Simulation summary

| Crystal | Space group | measured | Theory | Remark | Formation energy from the elements [eV atom⁻¹] |
|---|---|---|---|---|---|
| Na2CuO2 | Immm, no. 71 | - | PBEsol | doubtful: the run may have ended in a false, metastable or unconverged electronic or spin state | -1.09 |
| SrSnBr2I2 | R3m, no. 160 | - | rev-vdW-DF2 | - | -1.55 |
| zinc-blende InP | F-43m | formation enthalpy = -88.7 kJ/mol (298 K) | PET-OMat-S (machine-learned potential) | - | -0.23 |
| B2AlP3 | P3m1 | - | LDA | - | -0.25 |
| Ba2TiNbS6 | P-3m1, no. 164 | - | revPBE | doubtful: it includes the strain energy of another functional's geometry | -1.51 |
| HfVW2Si4 | Pmm2, no. 25 | - | PET-OMat-S (machine-learned potential) | - | -0.18 |
| MnTe | R-3m | MnTe (P63/mmc): formation enthalpy = -111.3 kJ/mol (powder, 298 K, calorimetry) | PBEsol | doubtful | 0.03 |
| HfCoSi | Pnma, no. 62 | - | PBE | - | -0.85 |
| Sn3Se2O4 | C2, no. 5 | - | MACE-MPA-0 (machine-learned potential) | - | -1.01 |
| Ga4NAsSb2 | R3m, no. 160 | - | r2SCAN | doubtful: it includes the strain energy of another functional's geometry | -0.01 |
| Mg2Hg3O5 | Imm2, no. 44 | - | LDA | - | -1.30 |
| TlTaS3 | Pnma | - | r2SCAN | - | -0.96 |
| Mg2ZnPd | Fm-3m, no. 225 | - | PBE | - | -0.42 |
| Ge2SbScTe5 | P3m1, no. 156 | - | PET-OMAD-S (machine-learned potential) | doubtful: it includes the strain energy of another functional's geometry | -0.40 |
| Sr3BAsO3 | P6_3/mmc, no. 194 | - | r²SCAN+D3(BJ)-ATM | doubtful: it includes the strain energy of another functional's geometry | -2.63 |
| Li2HfWSe6 | R3, no. 146 | - | PBE | - | -0.72 |